First-principles data

MACE-MPA-0 (machine-learned potential) gives the V-Pt compound VPt3 [P21/m, #11] a formation energy per atom of -0.5 eV atom⁻¹. Experiment gives VPt3 (I4/mmm) a formation enthalpy of -110 kJ/mol (direct synthesis calorimetry at 1473 K).
BEEF-vdW gives TaNb6Ru7 [C2/m] a density of electronic states g(E) within roughly 0.4 eV on either side of the Fermi level of 0.586 states/eV per atom.
SCAN+rVV10 predicts that the neutral V_Cd defect (site 6 of 6) in Cd6HgS5Se2 [R3m, #160] (42-atom cell, from the pure elements) (remark: doubtful: it includes the strain energy of another functional's geometry) has a ΔEf of 4.4 eV.
r²SCAN+rVV10 predicts that ordered TiPtSe0.5S1.5Te2 [P1, #1] has a volume of 23 Å³ per atom.
DFT-PBEsol predicts that tungsten boride (WB4) [Immm, #71] has a theoretical bandgap energy of 0.0 eV.
DFT-HSE06 predicts that the Bi_Sb defect in B5P2AsSb2 [C2, #5] (1 in 8) (remark: doubtful: the cell isn't fully relaxed) has a theoretical largest energy gap near the Fermi level of 1.667 eV and a theoretical highest occupied to lowest unoccupied eigenvalue gap of 1.667 eV.
DFT-PBEsol gives the neutral Hg_Ti defect in titanium mercury bromide (Ti2HgBr4) [C2/m, #12] (28-atom cell) (remark: doubtful) a largest on-site spin moment of 0.452 μB.
MACE-MPA-0 (machine-learned potential) predicts that scandium bismuth selenide (Sc5Bi4Se) [I4/mmm, #139] has a volume of 26 Å³ per atom.
HSEsol gives CeCuOTe(100) surface [P4/nmm, #129] (8.1 Å film) a largest on-site spin moment of 0.924 μB.
PBEsol+DMFT gives Mo substituting for Rh in La2IrRhP2O2 [P-4m2] (1 in 4) a maximum long-time d-shell magnetic moment in the paramagnetic phase of 0.047 μB and a highest instantaneous on-site magnetic moment of the d electrons of 1.717 μB.
DFT-PBEsol predicts that barium copper selenide (BaCu2Se2) [P-3m1, #164] has a volume of 22 Å³ per atom. As measured, BaCu2Se2 (Pnma) has a volume of 21.75 Å³/atom (diffraction).
LDA+U predicts that a (110)-oriented surface of yttrium nickel fluoride (YNiF5) [C2/c, #15] (10.1 Å film) (remark: not the ground state; doubtful: it includes the strain energy of another functional's geometry) has a surface energy per unit area of 0.9 J m⁻².